LAK run on TlCuLi2As2 (R3m), under an applied pressure of 10 GPa finished: average DOS within approximately ±0.2 eV of the Fermi level = 0.057 states/eV per atom
GGA-PBEsol run on W2Mo3N5 (P-6m2), -0.8% biaxial strain in the (0001) plane (remark: doubtful) finished: average DOS within approximately ±0.2 eV of the Fermi level = 0.555 states/eV per atom, elastic strain energy = 2.518 meV atom⁻¹
r2SCAN+rVV10 run on PbAl2Zr (Pmm2) finished: average DOS within approximately ±0.2 eV of the Fermi level = 0.416 states/eV per atom
GGA-PBEsol run on NiPdCoMn (Pmm2) finished: average DOS within approximately ±0.2 eV of the Fermi level = 0.863 states/eV per atom, mean carrier speed at the Fermi energy = 2.656 10⁵ m/s, spin polarization ratio near the Fermi energy = -40.71 %, maximum local spin moment = 3.349 μ_B
DFT-LDA run on Si2CGe (P3m1), at 8 GPa finished: average DOS within approximately ±0.2 eV of the Fermi level = 0.262 states/eV per atom
GGA-PBEsol run on Co7Fe (P4/mmm) finished: average DOS within approximately ±0.2 eV of the Fermi level = 1.109 states/eV per atom, spin polarization ratio near the Fermi energy = -64.55 %, maximum local spin moment = 2.534 μ_B
PW91 run on Au2Cu2In3Sn (Pmm2), +1% biaxial strain in the (001) plane, other dimensions held finished: average DOS within approximately ±0.2 eV of the Fermi level = 0.341 states/eV per atom
GGA-PBEsol run on Sn2Ge5Si (R3m) finished: average DOS within approximately ±0.2 eV of the Fermi level = 0.153 states/eV per atom
rev-vdW-DF2 run on NbWSe4, sheet finished: average DOS within approximately ±0.2 eV of the Fermi level = 0.604 states/eV per atom
DFT-LDA run on Ta2CrN3 (P-6m2), at 4 GPa (remark: doubtful) finished: average DOS within approximately ±0.2 eV of the Fermi level = 0.444 states/eV per atom
GGA-PBE run on ScY2NaS4 (C2/m), uniaxially strained by -3% along [010] (remark: doubtful: the average over energy may be far from the value at the Fermi level itself, and can even change the other way) finished: average DOS within approximately ±0.2 eV of the Fermi level = 0.358 states/eV per atom
DFT-LDA run on L12-ordered PtFe3, uniaxially strained by -1% along [001] finished: average DOS within approximately ±0.2 eV of the Fermi level = 1.391 states/eV per atom, spin polarization ratio near the Fermi energy = -10.25 %, maximum local spin moment = 2.370 μ_B; vs experiment: unstrained PtFe3 (Pm-3m): ordered moment 2.7 μB (for Fe)